Relaxed structures from a DFT study of β-Ga2O3 (C2/m) with Nb on 1.67% of the Ga sites (6.3×10²⁰ cm⁻³); periodic array of neutral dopants, site beside 6 O, at the undoped r2SCAN lattice

They can include metastable forms, forms that only their symmetry keeps from distorting, and reference structures, such as a clean host or a free molecule. Many lattices were held, and may come from another functional.

A doped cell (59 Ga, 1 Nb and 90 O atoms, net moment 1.1 μB), relaxed in r2SCAN on the undoped crystal's lattice:
150
Lattice="7.5168 7.5993 -5.6385 7.5168 -7.5993 -5.6385 -10.8679 0 -5.6456" pbc="T T T"
Ga 4.861 -0.002 -15.256
O 1.583 0.003 -14.713
O 5.345 -0.007 -13.489
Ga 2.066 -3.04 -12.942
Ga 2.066 0 -12.942
Ga 2.064 3.039 -12.948
O 3.067 -1.52 -12.662
O 9.207 -0.006 -12.668
O 3.067 1.521 -12.663
Ga -1.141 -3.037 -12.329
Ga 4.973 -1.52 -12.33
Ga -1.141 -0.003 -12.329
Ga 11.11 -0.001 -12.324
Ga 4.973 1.503 -12.334
Ga -1.14 3.029 -12.323
O 0.742 -3.04 -11.627
O 6.867 -1.52 -11.633
O 0.742 0 -11.627
O 12.99 0 -11.613
O 6.872 1.496 -11.638
O 0.74 3.041 -11.632
O -1.315 -4.56 -10.934
O 4.807 -3.036 -10.934
O -1.314 -1.52 -10.927
O 10.938 -1.52 -10.932
O 4.807 -0.003 -10.934
O -1.315 1.521 -10.934
O 10.941 1.521 -10.931
O 4.81 3.037 -10.933
O -1.329 4.563 -10.934
Ga 6.714 2.961 -10.252
Ga 0.569 -4.559 -10.236
Ga 6.701 -3.019 -10.237
Ga 0.57 -1.52 -10.239
Ga 12.815 -1.52 -10.213
Ga 6.701 -0.021 -10.237
Ga 0.569 1.519 -10.236
Ga 12.818 1.524 -10.221
Ga 0.559 4.557 -10.238
O -3.657 -6.083 -9.909
O 2.476 -4.556 -9.9
O -3.637 -3.036 -9.888
O 8.609 -3.035 -9.904
O 2.473 -1.52 -9.891
O -3.637 -0.004 -9.888
O 8.609 -0.005 -9.904
O 2.476 1.517 -9.9
O -3.657 3.043 -9.909
O 8.624 3.038 -9.893
O 2.47 4.548 -9.911
O -3.655 6.079 -9.925
Ga 3.479 -6.073 -9.62
Ga -2.648 -4.568 -9.631
Ga 3.48 -3.038 -9.621
Ga -2.629 -1.52 -9.604
Ga 9.614 -1.52 -9.612
Ga 3.48 -0.002 -9.621
Ga -2.648 1.529 -9.631
Ga 9.617 1.507 -9.613
Ga 3.479 3.033 -9.62
Ga -2.656 4.562 -9.618
Ga 3.419 6.079 -9.601
O 0.198 -6.079 -9.08
O -5.934 -4.548 -9.083
O 6.334 -4.529 -9.074
O 0.194 -3.039 -9.079
O -5.93 -1.52 -9.087
O 6.328 -1.52 -9.072
O 0.194 -0.001 -9.079
O -5.934 1.508 -9.083
O 6.334 1.49 -9.074
O 0.198 3.039 -9.08
O -5.934 4.557 -9.074
O 0.209 6.079 -9.082
O 6.359 4.475 -9.04
O -2.172 -4.58 -7.856
O -2.172 1.541 -7.856
O -2.172 4.567 -7.85
O 3.982 6.079 -7.854
O 3.967 -6.086 -7.85
O 10.096 -4.556 -7.841
O 3.951 -3.039 -7.847
O -2.164 -1.52 -7.813
O 10.094 -1.52 -7.84
O 3.951 0 -7.847
O 10.096 1.517 -7.841
O 3.967 3.047 -7.85
O 10.091 4.561 -7.828
Ga 0.689 -6.087 -7.313
Ga 6.816 -4.548 -7.302
Ga 0.697 -3.054 -7.322
Ga -5.453 -1.52 -7.313
Ga 6.821 -1.52 -7.303
Ga 0.697 0.014 -7.322
Ga -5.453 1.521 -7.31
Ga 6.816 1.509 -7.302
Ga 0.689 3.047 -7.313
Ga 0.679 6.079 -7.307
Ga 6.817 4.536 -7.243
O 7.807 6.079 -7.065
O 7.823 -6.064 -7.01
O 1.691 -4.569 -7.018
O -4.45 -3.039 -7.022
O 7.82 -3.036 -7.011
O 1.664 -1.52 -6.988
O -4.45 -0.001 -7.022
O 7.82 -0.004 -7.011
O 1.691 1.529 -7.018
O -4.45 3.039 -7.024
O 7.823 3.024 -7.01
O 1.69 4.565 -7.029
Ga 3.603 -4.566 -6.696
Ga -2.552 -3.079 -6.718
Ga -8.665 -1.52 -6.677
Ga 3.597 -1.52 -6.697
Ga -2.552 0.04 -6.718
Ga -8.657 1.53 -6.685
Ga 3.603 1.526 -6.696
Ga -2.544 3.057 -6.696
Ga 3.593 4.561 -6.686
O 5.487 -4.558 -5.991
O -0.64 -3.12 -5.996
O -6.777 -1.52 -5.994
O 5.489 -1.52 -5.993
O -0.64 0.08 -5.996
O -6.777 1.519 -5.993
O 5.487 1.519 -5.991
O -0.645 3.064 -6
O 5.473 4.56 -5.974
O 3.438 -3.039 -5.302
O -2.722 -1.52 -5.265
O -8.845 -0.003 -5.296
O 3.438 -0.001 -5.302
O -2.707 1.522 -5.295
O 3.424 3.039 -5.293
Ga 5.33 -3.036 -4.601
Nb -0.788 -1.52 -4.56
Ga -6.958 0.003 -4.6
Ga 5.33 -0.004 -4.601
Ga -0.803 1.599 -4.614
Ga 5.302 3.036 -4.582
O 1.16 -1.52 -4.26
O -5.046 0.012 -4.273
O 1.107 1.522 -4.255
Ga 2.169 -3.084 -3.963
Ga 2.169 0.044 -3.963
Ga 2.1 3.053 -3.975
O -1.158 0.084 -3.402
O 2.574 -0.001 -2.189
Ga -0.7 0.024 -1.605

A doped cell (59 Ga, 1 Nb and 90 O atoms, net moment 1 μB), relaxed in r2SCAN on the undoped crystal's lattice:
150
Lattice="7.5168 7.5993 -5.6385 7.5168 -7.5993 -5.6385 -10.8679 0 -5.6456" pbc="T T T"
Ga 4.871 -0.004 -15.258
O 1.601 0.006 -14.705
O 5.355 -0.003 -13.488
Ga 2.081 -3.042 -12.936
Ga 2.081 0.002 -12.936
Ga 2.083 3.047 -12.941
O 3.079 -1.52 -12.656
O 3.081 1.525 -12.663
O 9.205 -0.007 -12.646
Ga -1.139 -3.047 -12.332
Ga 4.986 -1.52 -12.331
Ga -1.139 0.007 -12.332
Ga 4.983 1.511 -12.332
Ga -1.155 3.055 -12.324
Ga 11.073 0.05 -12.191
O 0.746 -3.048 -11.633
O 6.867 -1.52 -11.625
O 0.746 0.009 -11.633
O 12.985 0.011 -11.604
O 6.868 1.524 -11.631
O 0.759 3.059 -11.625
O -1.308 -4.576 -10.94
O 4.811 -3.041 -10.932
O -1.305 -1.52 -10.948
O 10.92 -1.52 -10.865
O 4.811 0.002 -10.932
O -1.308 1.537 -10.94
O 10.923 1.542 -10.886
O 4.804 3.054 -10.948
O -1.318 4.567 -10.936
Ga 0.582 -4.571 -10.242
Ga 6.686 -3.043 -10.229
Ga 0.574 -1.52 -10.239
Ga 12.829 -1.52 -10.202
Ga 6.686 0.004 -10.229
Ga 0.582 1.531 -10.242
Ga 12.837 1.527 -10.207
Ga 6.671 3.047 -10.244
Ga 0.581 4.577 -10.243
O -3.642 -6.084 -9.914
O 2.491 -4.564 -9.901
O 8.592 -3.05 -9.892
O -3.644 -3.047 -9.913
O 2.481 -1.52 -9.899
O -3.644 0.007 -9.913
O 8.592 0.01 -9.892
O 2.491 1.524 -9.901
O -3.642 3.044 -9.914
O 8.573 3.07 -9.878
O 2.531 4.622 -9.873
O -3.647 6.079 -9.913
Ga -2.65 -1.52 -9.669
Ga 3.491 -6.073 -9.607
Ga -2.644 -4.568 -9.644
Ga 3.485 -3.037 -9.619
Ga 9.571 -1.52 -9.583
Ga 3.485 -0.002 -9.619
Ga -2.644 1.528 -9.644
Ga 9.57 1.54 -9.592
Ga 3.491 3.033 -9.607
Ga -2.646 4.564 -9.62
O 0.245 -6.097 -9.083
O -5.915 -4.551 -9.074
O 6.313 -4.575 -9.076
O 0.219 -3.049 -9.087
O -5.914 -1.52 -9.08
O 6.33 -1.52 -9.073
O 0.219 0.009 -9.087
O -5.915 1.511 -9.074
O 6.313 1.536 -9.076
O 0.245 3.058 -9.083
O -5.916 4.554 -9.067
O 6.186 4.631 -9.108
O 0.21 6.079 -9.074
O -2.141 -4.586 -7.876
O -2.131 -1.52 -7.913
O -2.141 1.546 -7.876
O 3.947 -6.102 -7.822
O 10.08 -4.576 -7.834
O 3.962 -3.04 -7.845
O 10.086 -1.52 -7.831
O 3.962 0 -7.845
O 10.08 1.537 -7.834
O 3.947 3.062 -7.822
O -2.162 4.562 -7.849
O 10.098 4.565 -7.834
O 3.996 6.079 -7.66
Ga 0.684 -6.084 -7.301
Ga 6.809 -4.566 -7.303
Ga 0.721 -3.049 -7.325
Ga -5.434 -1.52 -7.309
Ga 6.818 -1.52 -7.303
Ga 0.721 0.009 -7.325
Ga -5.434 1.513 -7.303
Ga 6.809 1.527 -7.303
Ga 0.684 3.044 -7.301
Ga 6.761 4.567 -7.325
Ga 0.674 6.079 -7.298
O 7.783 6.079 -7.056
O 7.793 -6.106 -7.049
O 1.697 -4.572 -7.008
O -4.419 -3.036 -7.021
O 7.814 -3.047 -7.019
O 1.696 -1.52 -7.008
O -4.419 -0.004 -7.021
O 7.814 0.007 -7.019
O 1.697 1.533 -7.008
O -4.435 3.035 -7.024
O 7.793 3.066 -7.049
O 1.688 4.566 -7.007
Ga -2.495 -3.06 -6.79
Ga -2.495 0.02 -6.79
Ga 3.605 -4.554 -6.688
Ga -8.683 -1.52 -6.693
Ga 3.608 -1.52 -6.688
Ga -8.672 1.505 -6.686
Ga 3.605 1.514 -6.688
Ga -2.534 3.049 -6.694
Ga 3.557 4.509 -6.552
O 5.48 -4.566 -5.987
O -0.619 -3.051 -6.014
O -6.763 -1.52 -5.993
O 5.489 -1.52 -5.989
O -0.619 0.011 -6.014
O -6.758 1.501 -5.987
O 5.48 1.526 -5.987
O -0.649 3.036 -5.992
O 5.468 4.549 -5.966
O -2.61 -1.52 -5.451
O 3.43 -3.041 -5.289
O -8.835 -0.007 -5.297
O 3.43 0.001 -5.289
O -2.712 1.506 -5.309
O 3.406 3.017 -5.247
Ga -0.711 -1.52 -4.688
Ga 5.316 -3.039 -4.592
Ga -6.936 -0.017 -4.604
Ga 5.316 -0.001 -4.592
Ga -0.846 1.513 -4.605
Ga 5.32 3.033 -4.569
O 1.119 -1.52 -4.241
O -4.985 -0.062 -4.235
O 1.056 1.49 -4.239
Ga 2.12 -3.047 -3.968
Ga 2.12 0.008 -3.968
Ga 2.053 3.019 -3.953
Nb -3.703 -1.52 -3.878
O -1.331 -0.072 -3.469
O 2.581 -0.006 -2.196
Ga -0.756 -0.008 -1.687
